First-principles data

Calculations on copper(I) tetrabromoaluminate [I-4, No. 82] with r²SCAN yield a shear modulus (Hill average) of 7.53 GPa, a Young's modulus (Hill average) of 18.28 GPa, an elastic constant C11 of 16.69 GPa, an elastic constant C12 of 2.76 GPa and an elastic constant C13 of 10.48 GPa.
With AM05, we obtain for MoAu5 [Cmmm] (remark: not the ground state) a net magnetic moment of 0.34 μB/atom.
Calculations on LiPbSb [F-43m, No. 216] with PBEsol yield a volume of 30.6 Å³/atom.
Calculations on Zn2ZrO4 [Imma, No. 74] with r2SCAN+rVV10 yield a formation energy of -2.47 eV/atom.
With PBEsol, we obtain for CoNi2Ga [P4/mmm, No. 123] (uniaxial strain ε = -2% along [001]) a volume of 11.0 Å³/atom.
Calculations on Al2Se5 [I4/m] (-1% biaxial strain in the (001) plane) with PBEsol yield a static dielectric constant of 19.8.
With PET-OMat-S (machine-learned potential), we obtain for HfAuCu4 [F-43m, No. 216] ((001) biaxial strain, ε = -1%) a lowest optical phonon at the zone centre (negative if imaginary) of 98.35 cm⁻¹.
With PBEsol, we obtain for Sc6RuP2 [P-62m, No. 189] an elastic constant C33 of 132.9 GPa, an elastic constant C44 of 68.77 GPa, a Poisson's ratio (Hill average) of 0.301, a longitudinal speed of sound in a polycrystal of 6.012 km/s, a transverse speed of sound in a polycrystal of 3.208 km/s and an elastic Debye temperature of 402.8 K.
With PBEsol, we obtain for TiRu2Si [Fm-3m, No. 225] (remark: without LO-TO splitting) a highest zone-center phonon frequency of 301 cm-1.
Calculations on Cs3Au2Br [Immm, No. 71] with MACE-MPA-0+D3(BJ) (machine-learned potential) yield a shear modulus (Hill average) of 4.49 GPa, a Young's modulus (Hill average) of 11.89 GPa, a Poisson's ratio (Hill average) of 0.323, a longitudinal speed of sound in a polycrystal of 1.804 km/s, a transverse speed of sound in a polycrystal of 0.922 km/s and an elastic Debye temperature of 86.02 K.
Calculations on Y2AgGe [Amm2, No. 38] with HSE06 yield a volume of 24.3 Å³/atom.
With PET-OMAD-S (machine-learned potential), we obtain for Rh5Cd [P4/mmm, No. 123] an elastic constant C44 of 119.4 GPa, a Poisson's ratio (Hill average) of 0.283, a longitudinal speed of sound in a polycrystal of 5.700 km/s, a transverse speed of sound in a polycrystal of 3.137 km/s and an elastic Debye temperature of 429.3 K.
With WC, we obtain for Cu3Au-type Ni3Mn (with the lattice vectors of Ni3Pd) a density of states within about 0.2 eV of the Fermi level of 1.078 states/eV per atom, a spin polarisation near the Fermi level of 3.45 % and a largest spin moment on one atom of 3.217 μB. In the lab, unstrained Ni3Mn (Pm-3m) shows an ordered moment of 3.15 μB (for Mn, atomically ordered alloy, approximate value).
Calculations on In2Al2NP3 [P3m1] with PBEsol yield a volume of 20.3 Å³/atom.
With r2SCAN+SOC, we obtain for NbAg2Au2 [Cm, No. 8] a volume of 17.2 Å³/atom.
With vdW-DF-C09, we obtain for Pt2AuHg3 [P4/mmm, No. 123] (at p = 3 GPa) a volume of 17.5 Å³/atom.
With PBEsol, we obtain for Ac4N2Se2O [Cm] a bulk modulus of 49 GPa.
With PBEsol, we obtain for B2Al3N3P2 [R3m, No. 160] a density of states within about 0.2 eV of the Fermi level of 0.141 states/eV per atom, a shear modulus (Hill average) of 52.46 GPa, a Young's modulus (Hill average) of 141.4 GPa, an elastic constant C11 of 179.7 GPa, an elastic constant C12 of 121.9 GPa and an elastic constant C13 of 113.2 GPa.
Calculations on Sr2CuZn [R3m, No. 160] with HSE06 yield a volume of 34.0 Å³/atom.
With r²SCAN, we obtain for YSH [P-6m2, No. 187] ((11-20) biaxial strain, ε = -1.6%) a volume of 14.8 Å³/atom.
Calculations on LuTaO4 [Cmc21] with PBEsol yield a bulk modulus of 107 GPa.
With r2SCAN+rVV10, we obtain for Sn2PtSSe5 [P3m1] (remark: without LO-TO splitting) a highest zone-center phonon frequency of 309 cm-1.
With PET-OMAD-S (machine-learned potential), we obtain for YCu [Pm-3m] a volume of 20.1 Å³/atom.
With r²SCAN, we obtain for AgZr2Sn [I4/mmm, No. 139] a resistivity from phonons at 300 K (in the basal plane) of 29.18 μΩ cm, a resistivity from phonons at 300 K (along c) of 99.81 μΩ cm, an electron-phonon coupling constant λ of 0.508 and an electrons' mean free path at 300 K of 3.601 nm.
With PET-OMat-S (machine-learned potential), we obtain for Cd4Zn2Se5Te [P3m1, No. 156] (at p = 1 GPa) a volume of 28.2 Å³/atom.
With LDA, we obtain for B2NP [P-4m2] (at 2 GPa) a volume of 8.4 Å³/atom.
With r²SCAN, we obtain for Rb2HSeI [P21/m] a mean electron effective mass of 0.36 m_e.
With r²SCAN, we obtain for SrAuBi [P-6m2] a volume of 30.7 Å³/atom. When SrAuBi (P63/mmc) is measured, the volume is 28.80 Å³/atom (diffraction).
Calculations on Ta2PdSb3 [P-4m2, No. 115] (with the lattice vectors of Zr2PdSb3) with PBEsol yield a density of states within about 0.2 eV of the Fermi level of 0.732 states/eV per atom.
With r2SCAN+SOC, we obtain for ScIrAg6 [Fm-3m] (on the lattice of ScIrRh6) (remark: doubtful) a density of states within about 0.2 eV of the Fermi level of 0.450 states/eV per atom.
Calculations on PtAg2In [I-4m2, No. 119] with SevenNet-0 (machine-learned potential) (remark: doubtful: it relaxed to a cell whose proportions differ from the given one's by over 8%; without LO-TO splitting) yield a highest zone-center phonon frequency of 153 cm-1.
Calculations on Hg5S2Se3 [R3m] with PBEsol yield a volume of 27.4 Å³/atom.